Simulation summary

Formula & Space group & Method & Remark & Result & measured \\
\hline
rock salt SrS & #225 & HSE06 & - & calculated minimum direct band gap 3.96 eV & smallest direct gap 4.83 eV (NaCl type, single crystal, 2 K, direct gap at X point) \\
CoSbS & P213 & HSE06 & - & calculated minimum direct band gap 1.58 eV; calculated Eg^SOC 1.33 eV & CoSbS (Pbca): band gap 0.69 eV (polycrystal, Arrhenius slope of the intrinsic resistivity above 700 K), band gap 0.69 eV (undoped, from high-temperature resistivity, Arrhenius fit of resistivity) \\
Li₆NBr₃ & #14 & HSE06 & - & calculated minimum direct band gap 3.48 eV & - \\
xenotime-type LuPO₄ & - & HSEsol & - & calculated minimum direct band gap 8.07 eV; crystal density 6.63 g/cm³; energy above the lowest-energy combination of other phases -177 meV/atom & optical gap 8.6 eV (host exciton creation energy), density 6.5 g/cm³ (single crystal, Ce-activated) \\
Sr₃Al₂O₆ & #139 & HSE06 & - & calculated minimum direct band gap 3.90 eV; calculated Eg^SOC 3.68 eV; crystal density 4.85 g/cm³; energy above the lowest-energy combination of other phases 56 meV/atom & Sr3Al2O6 (Pa-3): band gap 6.3 eV \\
Zn2TeS & R3m & r²SCAN+rVV10 & - & calculated minimum direct band gap 0.76 eV & - \\
Ca₂MgWO₆ & #14 & HSE06 & - & calculated minimum direct band gap 4.96 eV; calculated Eg^SOC 4.80 eV & - \\
ordered AgTe₀.₅S₁.₅ & #9 & HSE06 & - & calculated minimum direct band gap 1.97 eV; calculated Eg^SOC 1.94 eV & - \\
AgPtF₆ & #2 & HSE06 & - & calculated minimum direct band gap 1.79 eV & - \\
Li₂TiV₂O₆ & #12 & r²SCAN+U & - & calculated minimum direct band gap 1.41 eV & - \\
Ta₁₂WO₃₃ & #5 & HSE06 & - & calculated minimum direct band gap 4.13 eV; calculated Eg^SOC 3.72 eV & - \\
ordered GaAs₀.₂₅P₀.₇₅ & #215 & HSE06 & - & calculated minimum direct band gap 1.95 eV; calculated Eg^SOC 1.89 eV; crystal density 4.42 g/cm³; energy above the lowest-energy combination of other phases 8 meV/atom & GaAs0.25P0.75 (alloy, F-43m): band gap 2.12 eV (300 K, indirect, single-crystal epitaxial film, optical measurement) \\
α-Sm₂S₃ & #62 & HSE06 & 4f levels left out & calculated minimum direct band gap 1.51 eV; calculated Eg^SOC 1.44 eV & band gap 1.71 eV (orthorhombic) \\
monoclinic ZrO2 & P21/c & HSE06 & - & calculated minimum direct band gap 5.34 eV; crystal density 5.83 g/cm³; energy above the lowest-energy combination of other phases -352 meV/atom & smallest direct gap 5.3 eV (monoclinic, electron energy loss spectroscopy), density 5.68 g/cm³ (α, monoclinic, 293 K) \\
CuPt-ordered Ga₀.₅Al₀.₅As & - & HSE06 & - & calculated minimum direct band gap 1.77 eV & - \\
Na2VO3 & Pnma & HSE06 & - & calculated minimum direct band gap 3.66 eV & - \\
FeV₂O₆ & #12 & HSE06 & - & calculated minimum direct band gap 2.10 eV; crystal density 3.54 g/cm³; energy above the lowest-energy combination of other phases 39 meV/atom & - \\
Na₂MnGeO₄ & #7 & HSE06 & - & calculated minimum direct band gap 3.30 eV; calculated Eg^SOC 3.30 eV & - \\
SrAg2O2 & I41/amd & HSE06 & - & calculated minimum direct band gap 2.66 eV & - \\
NaLu2F7 & R-3m & HSE06 & - & calculated minimum direct band gap 9.05 eV & - \\
Sr₃ThSe₇ & #44 & HSE06 & - & calculated minimum direct band gap 1.42 eV & - \\
CsCuMgS₂ & #67 & r²SCAN & - & calculated minimum direct band gap 2.43 eV & - \\
Ba₂Cu₂O₃ & #12 & r²SCANh & - & calculated minimum direct band gap 3.31 eV; calculated Eg^SOC 3.09 eV; crystal density 5.06 g/cm³; energy above the lowest-energy combination of other phases 22 meV/atom & - \\
As₂Te₂S & #166 & HSE06 & - & calculated minimum direct band gap 1.07 eV & - \\
γ-Ca₂GeO₄ & - & HSE06 & - & calculated minimum direct band gap 5.57 eV; crystal density 3.54 g/cm³; energy above the lowest-energy combination of other phases -44 meV/atom & density 3.53 g/cm³ (γ, olivine type) \\
CdP₂ & #33 & HSE06 & - & calculated minimum direct band gap 2.46 eV & CdP2 (P43212): band gap 2.02 eV (single crystal, 293 K) \\
Ba₇Mo₄O₁₉ & #12 & HSE06 & - & calculated minimum direct band gap 3.69 eV; crystal density 6.16 g/cm³; energy above the lowest-energy combination of other phases 17 meV/atom & - \\
calcite-type ScBO₃ & - & r²SCANh & - & calculated minimum direct band gap 5.87 eV; crystal density 3.46 g/cm³; energy above the lowest-energy combination of other phases -19 meV/atom & density 3.45 g/cm³ (calcite type) \\
RbAlF₄ & #59 & HSE06 & - & calculated minimum direct band gap 9.62 eV & - \\
SrGeSe₂ & #26 & HSE06 & - & calculated minimum direct band gap 1.21 eV & - \\
CdZn4O5 & I-4m2 & HSE06 & - & calculated minimum direct band gap 1.90 eV; calculated Eg^SOC 1.89 eV; crystal density 5.93 g/cm³; energy above the lowest-energy combination of other phases 30 meV/atom & - \\
AgCuHgSiTe₄ & #82 & HSE06 & - & calculated minimum direct band gap 0.67 eV & - \\